Q: What does DFT-PBE give for zinc-blende ZnS (F-43m) (-3.6% biaxial strain in the (001) plane)?
A: The minimum optical phonon frequency ω_min at the Γ point (imaginary modes negative) is 274.1 cm^-1.

Q: What does DFT-PBEsol give for TaMoC2 (P4/mmm, No. 123) (cell parameters taken from TaNbC2)?
A: The minimum optical phonon frequency ω_min at the Γ point (imaginary modes negative) is 136.1 cm^-1.

Task: estimate the PET-OMAD-S (machine-learned potential) result for Ni2NF (P-4m2).
Answer: minimum optical phonon frequency ω_min at the Γ point (imaginary modes negative) 164.4 cm^-1

Q: What does MEAM (force field) give for Cu3Au-type PdCu3 (biaxially strained by -1% in the (111) plane)?
A: The minimum optical phonon frequency ω_min at the Γ point (imaginary modes negative) is 127.0 cm^-1.

Task: estimate the DFT-PBEsol result for a 2D sheet of indium monosulfide (cell parameters taken from InSe).
Answer: minimum optical phonon frequency ω_min at the Γ point (imaginary modes negative) 42.43 cm^-1

In experiments on CdS (P63mc), the electronic permittivity is 5.25 (average over crystal directions) and the refractive index is 2.48 (at 630 nm).
Q: What does r2SCAN+D4 give for wurtzite cadmium sulphide (P63mc, No. 186)?
A: The minimum optical phonon frequency ω_min at the Γ point (imaginary modes negative) is 41.20 cm^-1, the average ε∞ is 5.393 and the static refractive index n(0) averaged over directions is 2.322.

Q: What does DFT-PBE give for NiAs-type aluminium phosphide (biaxially strained by +1% in the (0001) plane)?
A: The minimum optical phonon frequency ω_min at the Γ point (imaginary modes negative) is 175.8 cm^-1.

Q: What does DFT-PBEsol give for ordered Ga1.5Al0.5O3 (R3, No. 146) (+1.5% [0001] uniaxial strain)?
A: The minimum optical phonon frequency ω_min at the Γ point (imaginary modes negative) is 161.1 cm^-1, the average ε∞ is 4.077, the static refractive index n(0) averaged over directions is 2.019 and the extraordinary minus ordinary refractive index is -0.014.

Task: estimate the DFT-PBEsol result for HfSnO4 (P-4m2, No. 115) (remark: doubtful).
Answer: minimum optical phonon frequency ω_min at the Γ point (imaginary modes negative) 37.41 cm^-1

Task: estimate the MACE-MPA-0 (machine-learned potential) result for GaAl5N3P3 (Cm, No. 8).
Answer: minimum optical phonon frequency ω_min at the Γ point (imaginary modes negative) 79.21 cm^-1

Task: estimate the PET-OMAD-S (machine-learned potential) result for Na4AsBr (I4/mmm, No. 139) (biaxially strained by -2% in the (001) plane).
Answer: minimum optical phonon frequency ω_min at the Γ point (imaginary modes negative) 29.40 cm^-1

Task: estimate the DFT-PBE result for a 2D sheet of germanium(II) oxide.
Answer: minimum optical phonon frequency ω_min at the Γ point (imaginary modes negative) 109.3 cm^-1

Task: estimate the DFT-r2SCAN result for palladium silicide (Fm-3m, No. 225) (biaxially strained by +1.5% in the (001) plane).
Answer: minimum optical phonon frequency ω_min at the Γ point (imaginary modes negative) 175.0 cm^-1

Q: What does PET-OMat-S (machine-learned potential) give for TlYS2 (R-3m, No. 166)?
A: The minimum optical phonon frequency ω_min at the Γ point (imaginary modes negative) is 44.45 cm^-1.

Q: What does EAM (force field) give for Fe3Pt5 (Pm, No. 6)?
A: The minimum optical phonon frequency ω_min at the Γ point (imaginary modes negative) is 56.72 cm^-1.

Q: What does DFT (LDA) give for monoclinic InSe (C2/m)?
A: The minimum optical phonon frequency ω_min at the Γ point (imaginary modes negative) is 48.90 cm^-1.

Task: estimate the MACE-MPA-0 (machine-learned potential) result for Nb2Si3C5 (P3m1, No. 156).
Answer: minimum optical phonon frequency ω_min at the Γ point (imaginary modes negative) 37.22 cm^-1

Q: What does PET-OMat-S (machine-learned potential) give for ordered GeS0.5Te0.5 (Pm, No. 6) (biaxially strained by -0.8% in the (001) plane)?
A: The minimum optical phonon frequency ω_min at the Γ point (imaginary modes negative) is 66.59 cm^-1.

Q: What does DFT (LDA) give for ordered InSe0.5S0.5 (R3m, No. 160) (at 6 GPa)?
A: The minimum optical phonon frequency ω_min at the Γ point (imaginary modes negative) is 46.60 cm^-1.

Q: What does CHGNet 0.3.0 (machine-learned potential) give for ordered Sc0.75Al0.25N (Cmmm, No. 65) (+2% [001] uniaxial strain)?
A: The minimum optical phonon frequency ω_min at the Γ point (imaginary modes negative) is -129.9 cm^-1.

Task: estimate the PET-OMat-S (machine-learned potential) result for L12 Ni3Au.
Answer: minimum optical phonon frequency ω_min at the Γ point (imaginary modes negative) 134.8 cm^-1

Task: estimate the DFT (LDA) result for ordered SnCd0.5Zn0.5O2 (P4/mmm, No. 123).
Answer: minimum optical phonon frequency ω_min at the Γ point (imaginary modes negative) -258.8 cm^-1

Task: estimate the r2SCAN+rVV10 result for ordered LiCl0.8Br0.2 (I4/mmm, No. 139) (at 8 GPa).
Answer: minimum optical phonon frequency ω_min at the Γ point (imaginary modes negative) 78.36 cm^-1

Q: What does DFT-PBEsol give for LiRh (P-6m2, No. 187) (biaxially strained by -2% in the (0001) plane)?
A: The minimum optical phonon frequency ω_min at the Γ point (imaginary modes negative) is 179.4 cm^-1.